Calculated properties

CuAu-ordered AlCuSe2 (space group P-4m2), +0.8% uniaxial strain along [110] by HSE06+D3 -> computed electronic band gap 2.11 eV; vs observed: unstrained AlCuSe2 (I-42d): band gap = 2.6 eV
BiCaI6K (space group P312), +0.8% biaxial strain in the (0001) plane by hybrid DFT (HSE06) -> computed electronic band gap 3.65 eV
Cu5Ta (space group P4/mmm) by HSEsol+SOC -> computed electronic band gap 0.00 eV
S5SeSn3 (space group P3m1), -0.75% biaxial strain in the (0001) plane by evGW0@r2SCAN -> computed electronic band gap 1.81 eV
Mg2Zn3S4Se (space group Imm2) by hybrid DFT (HSE06) -> computed electronic band gap 3.40 eV
AlGaMg3S6 (space group R3m) by hybrid DFT (HSE06) -> computed electronic band gap 1.29 eV
AgGaMg2Te4 (space group I-42m), +4.5% uniaxial strain along [001], other dimensions held by hybrid DFT (HSE06) -> computed electronic band gap 1.98 eV
CaCuGe (space group P-6m2), on the lattice of SrCuGe by HISS -> computed electronic band gap 0.00 eV
InGa4PAs4 (space group R3m), +0.75% biaxial strain in the (0001) plane by DD-RSH-CAM -> computed electronic band gap 0.85 eV
OZn (space group I4/m) by RS-DDH+SOC -> computed electronic band gap 3.68 eV; vs observed: OZn (P63mc): band gap = 3.28 eV (powder, 300 K, photoluminescence)
F6KTa (space group P42/mcm), on the lattice of AgTaF6 by hybrid DFT (HSE06) -> computed electronic band gap 8.58 eV
GeO7Sc2Sn (space group Cm) by RS-DDH -> computed electronic band gap 6.33 eV